rhombohedral Cu3Rb2KP2 (space group R-3m) by PET-OMAD-S (machine-learned potential) (remark: without LO-TO splitting) -> ω_max(Γ) 366 cm⁻¹
orthorhombic Cu2LiNaBr4 (space group I222) by hybrid DFT (HSE06) (remark: without LO-TO splitting) -> ω_max(Γ) 312 cm⁻¹
monoclinic Be2Si2P3Sb (space group C2) by PET-OMat-S (machine-learned potential) (remark: without LO-TO splitting) -> ω_max(Γ) 571 cm⁻¹
trigonal AlGa3As2Sb2 (space group P3m1) by SevenNet-0 (machine-learned potential) (remark: without LO-TO splitting) -> ω_max(Γ) 296 cm⁻¹
rock-salt SrO by WC (remark: without LO-TO splitting) -> ω_max(Γ) 221 cm⁻¹; vs lab value: highest zone-centre phonon 224.2 cm⁻¹ (TO mode)
tetragonal WO3 (space group P4/ncc), +1.5% uniaxial strain parallel to [110] by DFT (PBEsol) (remark: without LO-TO splitting) -> ω_max(Γ) 1060 cm⁻¹
orthorhombic CuNi2Y2 (space group Immm) by DFT (PBEsol) (remark: without LO-TO splitting) -> ω_max(Γ) 220 cm⁻¹
gamma''-Ni3Nb (space group I4/mmm), -0.5% uniaxial strain parallel to [110] by PET-OMat-S (machine-learned potential) (remark: without LO-TO splitting) -> ω_max(Γ) 239 cm⁻¹
CdI2-type GeI2, (0001) in-plane biaxial strain of -0.75% by r²SCAN+rVV10 (remark: without LO-TO splitting) -> ω_max(Γ) 178 cm⁻¹
tetragonal ZrSrSb (space group I4/mmm) by MACE-MPA-0 (machine-learned potential) (remark: without LO-TO splitting) -> ω_max(Γ) 139 cm⁻¹
B2AsSb (space group R3m), +3% uniaxial strain along [1-100] by DFT (r2SCAN) (remark: without LO-TO splitting) -> ω_max(Γ) 668 cm⁻¹
Cs3LaLu2S6 (space group Cm) by PET-OMat-S (machine-learned potential) (remark: without LO-TO splitting) -> ω_max(Γ) 259 cm⁻¹
trigonal CdLiKTe2 (space group P3m1) by PET-MAD-S 1.6 (machine-learned potential) (remark: without LO-TO splitting) -> ω_max(Γ) 280 cm⁻¹
tetragonal CdMgS2 (space group P4/mmm), using the MgCdSe2 cell parameters by DFT (r2SCAN) (remark: without LO-TO splitting) -> ω_max(Γ) 222 cm⁻¹
tetragonal Ni2ZrSi2 (space group I4/mmm), (110) biaxial strain, ε∥ = -2.25%, ε⊥ = 0 by GAM (remark: without LO-TO splitting) -> ω_max(Γ) 615 cm⁻¹
orthorhombic Zr4N (space group Cmmm) by HISS (remark: without LO-TO splitting) -> ω_max(Γ) 534 cm⁻¹
rhombohedral In5NAs3Sb (space group R3m), under an applied pressure of 1 GPa by DFT (PBEsol) (remark: without LO-TO splitting) -> ω_max(Γ) 500 cm⁻¹
tetragonal Mg2SrH6 (space group P4/mmm), under an applied pressure of 12 GPa by DFT (PBEsol) (remark: without LO-TO splitting) -> ω_max(Γ) 2209 cm⁻¹
NbZr2TiN4 (space group Pmm2) by DFT (PBEsol) (remark: without LO-TO splitting) -> ω_max(Γ) 587 cm⁻¹
GeSiC2 (space group P-4m2), +1.2% biaxial strain in the (001) plane by DFT (PBEsol) (remark: without LO-TO splitting) -> ω_max(Γ) 759 cm⁻¹
tetragonal CdHg4Te5 (space group I-4m2) by PET-OMAD-S (machine-learned potential) (remark: without LO-TO splitting) -> ω_max(Γ) 147 cm⁻¹; vs lab value: Hg0.8Cd0.2Te (alloy, F-43m): highest zone-centre phonon 152 cm⁻¹ (film, 300 K, far-infrared reflectivity)
monoclinic AlAgMgTe3 (space group Cm) by PET-OMat-S (machine-learned potential) (remark: without LO-TO splitting) -> ω_max(Γ) 317 cm⁻¹
tetragonal Zn4SeSPo2 (space group I-4), +2% uniaxial strain parallel to [110] by DFT (PBEsol) (remark: without LO-TO splitting) -> ω_max(Γ) 282 cm⁻¹
B2 AlRh, under uniaxial strain of +2% in the [110] direction, other dimensions fixed by hybrid DFT (HSE06) (remark: without LO-TO splitting) -> ω_max(Γ) 285 cm⁻¹